Calculated properties

[SevenNet-l3i5 (machine-learned potential)] IrPdNi2Si2 (space group P4mm): bulk modulus = 251 GPa
[MACE-MPA-0 (machine-learned potential)] Hf3MoC4 (space group Cmmm) (remark: without LO-TO splitting): highest zone-center phonon = 718 cm-1
[PET-OMAD-S (machine-learned potential)] orthorhombic AgInSr (space group Imm2): formation energy = -0.40 eV/atom
[PBEsol] tetragonal Ga2La (space group I41/amd): volume = 23.0 Å³/atom [lab value: Ga2La (P6/mmm): volume = 23.71 Å³/atom (diffraction)]
[CHGNet 0.3.0 (machine-learned potential)] monoclinic tungsten diarsenide (space group C2/m), biaxial ε∥ = -1%, (001) plane (remark: without LO-TO splitting): highest zone-center phonon = 233 cm-1
[HSE06] orthorhombic B2FeMn (space group Amm2): bulk modulus = 201 GPa
[rev-vdW-DF2] rhombohedral ordered GaTe0.5Se0.5 (space group R3m): bulk modulus = 27 GPa
[LDA] trigonal Al5As3InSb3 (space group P3m1): calculated smallest direct gap = 0.228 eV
[OFR2] tetragonal Cd2Ti (space group P4/nmm) (remark: doubtful): density of states within about 0.2 eV of the Fermi level = 0.625 states/eV per atom
[r2SCAN] cubic C4HfV3 (space group Pm-3m): volume = 9.9 Å³/atom
[rev-vdW-DF2] KRb3Sr4BiAs3 (space group I4mm) (remark: doubtful: it includes the strain energy of another functional's geometry): formation energy = -0.78 eV/atom
[r²SCAN+rVV10] SnPtO4 (space group I41md): electron effective mass = 0.46 m_e